formula & space group & case & measured & theory & cell volume per atom [Å³/atom] \\
\hline
VWIr4 & P2/m, monoclinic & 1 + 1 superlattice & - & DFT-PBEsol & 14.1 \\
SnPbTe2 & P4/nmm, tetragonal & 2 + 2 superlattice & - & DFT-HSE06 & 33.4 \\
scheelite zirconium orthogermanate & - & - & volume = 10.41 Å³/atom (diffraction) & PET-OMAD-S (machine-learned potential) & 10.4 \\
Sc2VPO8 & I-4m2, tetragonal & 1 + 1 superlattice & - & CHGNet 0.3.0 (machine-learned potential) & 11.5 \\
AlSiSb & P3m1, trigonal & - & - & DFT-HSE06 & 26.1 \\
Cu3AsS4 & P-43m, cubic & - & Cu3AsS4 (Pmn21): volume = 18.46 Å³/atom (diffraction) & MACE-MPA-0 (machine-learned potential) & 18.7 \\
CaCdSi2O6 & P4/mmm, tetragonal & 1 + 1 superlattice & - & DFT-r2SCAN & 9.1 \\
LaYOs4 & F-43m, cubic & 1 + 1 superlattice & - & DFT-r2SCAN & 18.6 \\
Ti2SeS & P-6m2, hexagonal & 2 + 2 superlattice & - & DFT-PBEsol & 15.4 \\
Sn2SeS & Pm, monoclinic & 3 + 3 superlattice & - & r2SCAN+rVV10 & 25.6 \\
Sc4Os3Ru3Co2 & R-3m, rhombohedral & 1 + 1 superlattice & - & DFT-PBEsol & 15.3 \\
Hf6PtPd & Pm-3, cubic & - & - & PET-OMat-S (machine-learned potential) & 19.9 \\
SrZnIn2Sn & I4mm, tetragonal & - & - & DFT-PBEsol & 25.9 \\
CaLaTe2 & P4/mmm, tetragonal & - & - & PET-OMAD-S (machine-learned potential) & 32.0 \\
Ta3Ti3WIr5 & Cmm2 & 1 + 1 superlattice & - & HISS & 15.3 \\
FePtMn2Co2Ni2 & Amm2 & 1 + 1 superlattice & - & SevenNet-0 (machine-learned potential) & 11.6 \\
Hf2O & P-3m1 & - & - & DFT-PBEsol & 15.0 \\
TiNbMoCu & Pmmm, orthorhombic & 2 + 2 superlattice & - & DFT-r2SCAN & 15.5 \\
carborundum (SiC) & Cmmm, orthorhombic & - & SiC (R3m): volume = 10.36 Å³/atom (diffraction) & PET-MAD-S 1.6 (machine-learned potential) & 14.5 \\
EuAgAs & P63/mmc, hexagonal & - & volume = 23.86 Å³/atom (diffraction) & SevenNet-0 (machine-learned potential) & 24.2 \\
Zr2HfGeO8 & I-4, tetragonal & 1 + 1 superlattice & - & LAK & 11.2 \\
LaYMgAl & P4mm, tetragonal & - & - & DFT-PBEsol & 26.3 \\
VFe2Pt2 & C2/m, monoclinic & - & - & MACE-MPA-0 (machine-learned potential) & 13.7 \\
Ti2Ta2Ru2Co3Ni3 & R3m, rhombohedral & 1 + 1 superlattice & - & HSEsol & 12.6 \\